Simulation summary

crystal; symmetry; case; lab value; theory; volume [A^3/atom]
tetragonal AlFe3Ga2; P4/mmm; -; -; AM05; 11.6
Pd5InP; P4/mmm; -; -; vdW-DF2; 17.6
orthorhombic CdSi; Cmcm; -; -; r²SCAN; 22.4
rutile SnO2; P42/mnm; -; volume 11.97 Å³/atom (diffraction); PET-MAD-S 1.6+D3(BJ) (machine-learned potential); 12.0
tetragonal AgAuInPd; I-4m2; -; -; PET-OMat-S (machine-learned potential); 17.9
hexagonal CdCl3Rb; P63/mmc; -; CdCl3Rb (Pnma): volume 26.90 Å³/atom (diffraction); r2SCAN-L; 28.4
TiV2SnS8; P2/m; -; -; rVV10; 19.9
hexagonal AlC2MgV4; P-6m2; -; -; r2SCAN+SOC; 12.5
rhombohedral BiGeTe3; R-3; +4.5% strain applied along the [1-100] axis; -; HSE06+D3(BJ); 31.6
monoclinic C2CrN4Nb4V; Cm; -; -; r²SCAN; 10.2
monoclinic S3Y2; C2/m; -; S3Y2 (P21/m): volume 23.57 Å³/atom (293 K, diffraction); PET-OMat-S (machine-learned potential); 26.0
monoclinic AgSSeY; P21; -; -; PET-MAD-S 1.6 (machine-learned potential); 23.2
orthorhombic CuNbNi6; Cmmm; at p = 2 GPa; -; GGA-PBEsol; 11.2
hexagonal WSi2; P6222; +0.8% uniaxial strain along [11-20]; unstrained WSi2 (I4/mmm): volume 13.48 Å³/atom (diffraction); N12; 13.5
tetragonal CaO4W; -; -; volume 13.02 Å³/atom (298 K, diffraction); WC; 12.9
rhombohedral BiBr6KNa2; R3; +0.8% biaxial strain parallel to (0001); -; r²SCAN; 34.1
B2PSb; R3m; at 4 GPa; -; r²SCAN; 14.4
tetragonal BaCd2PtSi; I4mm; -; -; r2SCAN+rVV10; 23.5
tetragonal AlGa2InP4; I-4; -; -; GGA-PBEsol; 21.4
orthorhombic AlC2Nb2; Immm; -; -; r²SCAN; 12.4
orthorhombic AgCsF5K; Pmmm; -; -; DFT-LDA; 17.9
WTaCu2; P-6m2; -; -; TM; 14.5
CrB-type BNi; -; -1.5% strain applied along the [010] axis; unstrained BNi (Cmcm): volume 8.02 Å³/atom (diffraction); HSE; 7.8
hexagonal HfSe; P63/mmc; -; -; r²SCAN; 19.1
trigonal Cu2Ga2ScY; P-3m1; at p = 6 GPa; -; vdW-DF-cx; 16.6
CaGeO3 perovskite; Pnma; -2.25% biaxial strain in the (100) plane; unstrained CaGeO3 (Pnma): volume 10.32 Å³/atom (diffraction); rigid-ion Morse (force field); 10.2
hexagonal AlCLuO; P63mc; -; -; GGA-PBEsol; 12.6
KYIn2I5Cl; P1; -; -; r²SCAN; 44.5
tetragonal Cs2H4Mg; I4/mmm; -; Cs2H4Mg (Pnma): volume 23.59 Å³/atom (diffraction); PBEsol+D3; 18.2
Pt2CuAl; Cmmm; -; -; HISS; 13.7
rhombohedral LaPSeY; R3m; -; -; HSE12s; 25.5
orthorhombic N3ScV2; Immm; -; -; GGA-PBEsol; 9.2